Q: What does DFT-PBEsol give for C15 Co2Ti?
A: The volume is 11.8 Å³/atom.
In experiments on it, the volume is 12.55 Å³/atom (diffraction).

Task: estimate the DFT-PBE result for a sheet of WTe2.
Answer: work function 4.33 eV

Task: estimate the DFT-PBEsol result for ScInGa2O6 in R3 (+1.5% biaxial strain in the (0001) plane).
Answer: strain normal to the (0001) plane -1.330 %

Q: What does B3LYP give for CdCl2-type Cl2Ni in R-3m (-1.5% biaxial strain in the (0001) plane)?
A: The largest spin moment on one atom is 1.577 μB.
Measurements on unstrained Cl2Ni (CdCl2 type, R-3m) find an ordered moment of 2.11 μB (for Ni).

Task: estimate the MACE-MPA-0+D3(BJ) (machine-learned potential) result for Al2BGaN4 in Pm.
Answer: energy of formation -1.05 eV/atom

Task: estimate the DFT-PBE result for N8Nb7Zr in C2/m (+2% biaxial strain in the (010) plane).
Answer: computed band gap 0.00 eV

Q: What does AM05 give for wurtzite InN (-1.5% uniaxial strain along [0001]) (remark: doubtful: the gap is so narrow that the bands may be crossed or inverted)?
A: The computed smallest direct gap is 0.048 eV.
Measurements on unstrained InN (wurtzite, P63mc) find a band gap of 0.7 eV (298 K, approximate).

Task: estimate the DFT-r2SCAN result for AuNaSe in P6_3/mmc.
Answer: energy of formation -0.64 eV/atom

Q: What does PBE+U give for Ag6O7V2 in P2/c?
A: The net moment is 0.00 μB/atom.

Q: What does MACE-MPA-0 (machine-learned potential) give for AuPdSn8 in C222 (+0.75% biaxial strain in the (001) plane)?
A: The volume is 25.6 Å³/atom.

Q: What does DFT-PBE give for WVC2 in Pmm2?
A: The energy of formation is -0.13 eV/atom.

Task: estimate the DFT-HSE06 result for YLu2ScO6 in R3 (+1% biaxial strain in the (11-20) plane).
Answer: computed band gap 5.84 eV

Q: What does DFT-PBEsol give for S5SnW in C2?
A: The energy of formation is -0.22 eV/atom.

Q: What does DFT (LDA) give for WMo3Te8 in Pmm2 (+1% biaxial strain in the (010) plane)?
A: The computed band gap is 0.64 eV.

Task: estimate the WC result for hexagonal Laves phase Fe2Ti.
Answer: net moment 0.38 μB/atom

Task: estimate the DFT-r2SCAN result for CInV2 in P6_3/mmc (+1.5% biaxial strain in the (0001) plane).
Answer: lattice constant a 3.054 Å, lattice constant c 13.37 Å, density 7.032 g/cm³, mean distance to the nearest neighbour 2.258 Å, shortest distance from In to its first shell of neighbours 2.910 Å and longest distance from In to its first shell of neighbours 3.054 Å

Task: estimate the DFT-PBEsol result for Ni2Si2Y in I4/mmm.
Answer: density of states within about 0.2 eV of the Fermi level 0.606 states/eV per atom

Q: What does DFT-r2SCAN give for Ba2O6TiZr in P4/mmm (-1% uniaxial strain along [001])?
A: The computed smallest direct gap is 2.824 eV.

Q: What does PBE+U give for Mn2CrVO6 in P21/m?
A: The energy of formation is -2.19 eV/atom.

Task: estimate the MACE-MPA-0 (machine-learned potential) result for AlGaInN3 in P3m1 (-2.4% uniaxial strain along [0001]).
Answer: energy relative to the unstrained cell 7.663 meV/atom and uniaxial stress, positive in tension -8.081 GPa

Task: estimate the vdW-DF-cx result for HfTiO4 in I-4m2 (at 20 GPa).
Answer: volume 11.5 Å³/atom

Task: estimate the DFT (LDA) result for HfSSe in P-3m1 (at 8 GPa).
Answer: lowest optical phonon at the zone centre (negative if imaginary) 44.41 cm⁻¹

Task: estimate the DFT-PBEsol result for ScIn3N4 in P3m1.
Answer: lattice constant a 3.529 Å, lattice constant c 11.18 Å, density 6.138 g/cm³, mean distance to the nearest neighbour 2.127 Å, shortest distance from N to its first shell of neighbours 2.083 Å and longest distance from N to its first shell of neighbours 2.169 Å

Q: What does DFT-r2SCAN give for Al2BaO6Ti in R32?
A: The energy of formation is -2.99 eV/atom.

Q: What does MACE-MPA-0 (machine-learned potential) give for Hf2N6Ti3Zr in Cm (-1% biaxial strain in the (001) plane)?
A: The energy relative to the unstrained cell is 3.060 meV/atom and the mean in-plane stress, positive in tension is -4.505 GPa.

Task: estimate the DFT-r2SCAN result for CoNiTe2 in P-3m1.
Answer: volume 17.8 Å³/atom

Q: What does DFT-PBEsol give for ordered W0.5Mo0.5Se2 in P-3m1 (+1.5% biaxial strain in the (0001) plane)?
A: The computed smallest direct gap is 1.115 eV.
In experiments on unstrained W0.5Mo0.5Se2 (alloy, P63/mmc), the smallest direct gap is 1.6 eV (80 K, reflectance).

Q: What does DFT-PBE give for GaLiO2 in P4/mmm?
A: The hole mass (harmonic mean over directions) is 1.268 m_e.

Q: What does rev-vdW-DF2 give for BiIn3Se2Te4 in R3m?
A: The density is 6.784 g/cm³, the mean distance to the nearest neighbour is 2.933 Å, the lattice constant a is 4.231 Å, the lattice constant c is 57.86 Å and the mean distance from the In site to its 6 nearest neighbours is 2.971 Å.

Q: What does GW (G0W0 from PBEsol) give for SSeZr in P3m1?
A: The computed band gap is 1.09 eV.
When SSeZr (alloy, P-3m1) is measured, the band gap is 1.32 eV (optical absorption).

Task: estimate the r2SCAN+rVV10 result for BaO6PbTi2 in P4/mmm (remark: doubtful).
Answer: mean electron mass 0.68 m_e

Q: What does DFT-PBEsol give for SiTa2 in I4/mcm?
A: The volume is 15.8 Å³/atom.